LDA gives VWO4 in I-4m2 a N(E) within ~0.2 eV of EF of 0.355 states/eV per atom.
PBEsol predicts that TiO2 in P4_2/nmc has a cell volume per atom of 10 A^3/atom. As measured, TiO2 (P42/mnm) has a volume of 10.38 Å³/atom (diffraction).
PBEsol gives antiperovskite La3InN in Pm-3m an E_f of -0.9 eV/atom.
r2SCAN gives Pb3WO5BrCl in Cmcm (under biaxial strain of -3% in the (010) plane) a longest Br bond length in the first coordination shell of 3.147 angstrom and a relative change in the (010) interplanar spacing of 4.733 %.